* MnP-type NiSi: DFT (PBE) lattice constant a 5.195 Å, lattice constant b 3.354 Å, lattice constant c 5.628 Å, density 5.878 g/cm³, mean distance to the nearest neighbour 2.289 Å, shortest distance from Si to its first shell of neighbours 2.289 Å; vs experiment: a = 5.15, b = 3.35, c = 5.6 Å (powder, X-ray diffraction, on the paper's own axes), density = 5.97 g/cm³ (orthorhombic, calculated from X-ray lattice constants)
* CdCl2 [R-3m], +2% biaxial strain in the (0001) plane: PBE+D3 energy relative to the unstrained cell 3.615 meV/atom, mean in-plane stress, positive in tension 1.284 GPa
* Al4B2N3P3 [P3m1, no. 156]: rev-vdW-DF2 lattice constant a 3.020 Å, lattice constant c 18.85 Å, density 2.950 g/cm³, mean distance to the nearest neighbour 1.963 Å
* AsP, sheet: HSE06@PBE calculated smallest direct gap 1.346 eV
* SnGeBi2Te5 [Cm, no. 8], +3.6% [100] uniaxial strain: DFT (PBEsol) calculated band gap 0.0 eV
* Zn3Mg2O5 [R-3m, no. 166], +2% [11-20] uniaxial strain: DFT (PBE) mean electron mass 0.24 m_e
* body-centered tetragonal ZnO, +2% [001] uniaxial strain: RPBE energy relative to the unstrained cell 1.642 meV/atom, uniaxial stress, positive in tension 2.223 GPa
* W3SnS6Se2 [Pm]: PBE+D3(BJ) lattice constant a 5.867 Å, lattice constant b 3.267 Å, lattice constant c 12.14 Å, density 7.285 g/cm³, mean distance to the nearest neighbour 2.449 Å, β of the conventional cell 90.23 °
* AlGa5P4As2 [Cm, no. 8]: PBE+D3(BJ) hole mass (harmonic mean over directions) 0.193 m_e
* Fe2O3 [R-3c, no. 167], +1% [11-20] uniaxial strain: DFT (PBE) lattice constant a 4.767 Å, lattice constant c 13.31 Å, density 6.022 g/cm³, mean distance to the nearest neighbour 1.894 Å, shortest distance from O to its first shell of neighbours 1.891 Å, longest distance from O to its first shell of neighbours 1.971 Å; vs experiment: unstrained Fe2O3 (hematite, R-3c): a = 5.04, c = 13.76 Å; unstrained Fe2O3 (α, R-3c): density = 5.24 g/cm³ (mineral)
* Nb2O5 [Cmmm, no. 65], +2% [001] uniaxial strain: DFT (PBE) (remark: doubtful) mean electron mass 0.38 m_e; vs experiment: unstrained Nb2O5 (phase not stated): electron mass = 3 m_e (density-of-states)
* Zr2Hf2Se5Te3 [Pm, no. 6]: PBE+D3(BJ) density of states within about 0.4 eV of the Fermi level 0.228 states/eV per atom
* GeOS [P4/nmm, no. 129]: PBE+D3(BJ) density of states within about 0.2 eV of the Fermi level 0.536 states/eV per atom
* AlYSc2O6 [P-6m2, no. 187]: mBJ mean electron mass 0.71 m_e
* Sn2Ba2Se3Te3 [Cm, no. 8]: DFT (PBEsol) density 5.603 g/cm³, mean distance to the nearest neighbour 2.879 Å, lattice constant a 16.66 Å, lattice constant b 5.300 Å, lattice constant c 7.750 Å, β of the conventional cell 101.3 °
* MoWSe2Te2 [P3m1, no. 156], biaxially strained by +1.5% in the (0001) plane: PET-MAD-S 1.6+D3(BJ) (machine-learned potential) energy relative to the unstrained cell 5.266 meV/atom, mean in-plane stress, positive in tension 2.417 GPa